Computed values

Calculations on α-NaAlO₂ (space group #166) (ε_biax = +2.4% in the (0001) plane) with LDA yield an average electron effective mass of 0.37 m0. Experimentally, Si (Fd-3m) has a smallest direct gap of 3.29 eV (at 300 K, by electroreflectance, on a single crystal). With GW (G0W0 from PBE), we obtain for c-Si a calculated E_g (direct) of 3.170 eV. Calculations on rhombohedral LiMnF₃ (space group #167) with PBE (remark: not the ground state) yield a crystal density of 3.233 g/cc, a mean nearest-neighbor separation of 1.905 Å, a unit cell dimension a of 5.358 Å, a lattice constant c of 14.73 Å and a shortest distance between manganese and a neighbouring atom of 2.144 Å. Calculations on monoclinic Li₂TaNbO₆ (space group #12) with LDA (remark: doubtful: it includes the strain energy of another functional's geometry) yield an energy per atom referenced to the C2 atomic arrangement of -0.035 meV/atom. Calculations on hexagonal TiSiO₄ (space group #173) with PBE (remark: doubtful) yield a hole effective mass (harmonic mean over directions) of 1.673 m0. Calculations on tetragonal AgCu₂AuSn₂ (space group #107) (at p = 1.5 GPa) with PBEsol yield a volume strain ε_V of -1.485 %. Calculations on rhombohedral CoAl (space group #166) (spins antiparallel between neighbouring (10-11) planes) with LDA (remark: doubtful: it includes the strain energy of another functional's geometry) yield a total energy with respect to the ferromagnetically initialised solution of -13.71 meV per Co atom. Experiment gives PbF2 (CaF2 type, Fm-3m) a band gap of 5.0 eV (approximate). With HSE06, we obtain for α-PbF₂ (space group #62) a calculated E_g (direct) of 5.859 eV. With SevenNet-0 (machine-learned potential), we obtain for Cd3SSeTe (space group P3m1) a wavenumber of the lowest-lying optical phonon at the Brillouin zone centre (negative if imaginary) of 29.07 cm⁻¹. With SevenNet-l3i5 (machine-learned potential), we obtain for trigonal Ga₂NP (space group #156) (at p = 5 GPa) a volume of 15.3 A^3/atom. Calculations on trigonal EuSnN₂ (space group #156) (ε_biax = -0.8% in the (0001) plane) with MACE-MPA-0 (machine-learned potential) yield a volume of 17.9 A^3/atom. With LDA, we obtain for rhombohedral InGaSSe (space group #160) (-3% uniaxial strain parallel to [11-20]) a hole effective mass (harmonic mean over directions) of 0.262 m0. With GFN1-xTB (tight binding), we obtain for monoclinic NbWS₄ (space group #8) a volume of 16.3 A^3/atom. With PET-MAD-S 1.6+D3(BJ) (machine-learned potential), we obtain for rhombohedral Sc₃AlN₄ (space group #166) (ε_biax = +1.5% in the (10-10) plane) a total energy per atom referenced to zero strain of 7.033 meV/atom and an avg. in-plane stress (+ = tension) of 7.034 GPa. Experiment gives Mo2Se3Te (alloy, P63/mmc) an optical gap of 1.42 eV (1 layer, photoluminescence peak). With GLLB-SC, we obtain for Mo2Se3Te (space group P3m1) a calculated E_g (direct) of 1.355 eV. Calculations on orthorhombic Ni₃Zn₃Sn₂ (space group #25) (-1% uniaxial strain parallel to [001]) with MACE-MPA-0 (machine-learned potential) yield a total energy per atom referenced to zero strain of 0.261 meV/atom and an axial stress under uniaxial loading (tensile positive) of -0.575 GPa.